DFT results

crystal & space group & system & method & remark & result & measured \\
\hline
Al$_{2}$PAs & Cm & - & PET-MAD-S 1.6 (machine-learned potential) & - & mean atomic volume 21.7 Å³/atom & - \\
LiAu$_{2}$Sb$_{2}$ & I4/mmm & at 1 GPa & PBEsol & - & density of states within about 0.2 eV of the Fermi energy 0.302 states/eV per atom & - \\
Li$_{8}$SiGeO$_{8}$ & Amm2 & - & PBE & - & direction-averaged hole mass m$_{h}$ (harmonic mean) 2.774 m₀ & - \\
cubic CsPbF3 & Pm-3m & +0.75% biaxial strain in the (001) plane & PBE & - & strain energy per atom 0.430 meV per atom; ⟨σ$_{∥}$⟩ (tension positive) 0.653 GPa & - \\
ScCu2InO4 & C2/m & +3% biaxial strain in the (010) plane, other dimensions held & MACE-MPA-0 (machine-learned potential) & - & strain energy per atom 22.53 meV per atom; ⟨σ$_{∥}$⟩ (tension positive) 8.241 GPa & - \\
Nb$_{5}$S$_{4}$ & I4/m & - & LDA & - & density of states within about 0.2 eV of the Fermi energy 0.545 states/eV per atom & - \\
RuCoIrSi$_{6}$ & I4mm & - & PBEsol & - & enthalpy of formation -0.46 eV per atom & - \\
L10 PtCo & P4/mmm & - & PBEsol & not the ground state; doubtful: the run may have ended in a false, metastable or unconverged electronic or spin state & density of states within about 0.4 eV of the Fermi energy 1.553 states/eV per atom; largest single-site spin moment (m$_{max}$) 1.513 μB & ordered moment 1.7 μB (for Co, on a powder) \\
VNbS4 & - & sheet, +1% uniaxial strain along a shortest lattice vector & PBE & - & calculated energy gap 0.00 eV & - \\
Pb$_{2}$ZrTiO$_{6}$ (lead zirconate titanate 50/50) & Fm$\bar{3}$m & - & HSE06 & - & calculated energy gap 3.88 eV & - \\
HfZr$_{3}$ & P6$_{3}$/mmc & +1.6% biaxial strain in the (0001) plane & PBEsol & - & lattice constant a 6.456 Å; lattice parameter c 5.027 Å; volumetric mass density 8.276 g/cm³; mean nearest-neighbour distance 3.125 Å; shortest Zr–neighbor distance in the first coordination shell 3.125 Å; distance from Zr to its farthest first-shell neighbor 3.239 Å & - \\
InAlN$_{2}$ & R3m & - & MS2 & - & calculated smallest direct gap 0.863 eV & Al0.5In0.5N (alloy, wurtzite, P63mc): optical gap 2.56 eV (film, sputtered on sapphire, degenerate n-type 10^20-10^21 cm-3, Burstein-Moss shifted) \\